Simulation summary

[rVV10] carbon dioxide (CO2) (space group Pbcn), at 8 GPa: volume = 10.5 Å³/atom [measured: CO2 (Pa-3) at ambient pressure: volume = 14.82 Å³/atom (150 K, diffraction)]
[GGA-PBEsol] Ta2W3 (space group R-3m), -1.5% uniaxial strain along [0001]: volume = 16.2 Å³/atom